First-principles data

[r2SCAN] lithium tetrahydridoborate in Ama2: bulk modulus = 18 GPa [measured: LiBH4 (Pnma): bulk modulus = 14.5 GPa]
[r2SCAN] MgS2O7 in P-1: bulk modulus = 37 GPa
[r2SCAN] β-Y5Mg24: bulk modulus = 42 GPa
[r2SCAN] YNi5 in P6/mmm: bulk modulus = 164 GPa
[r2SCAN] rock-salt mercury polonide: bulk modulus = 49 GPa
[r2SCAN+rVV10] CuScS2 in P3m1: bulk modulus = 94 GPa
[r2SCAN+rVV10] SbSe2 in Cmc21: bulk modulus = 26 GPa
[r2SCAN] HfP2 in Pnma: bulk modulus = 137 GPa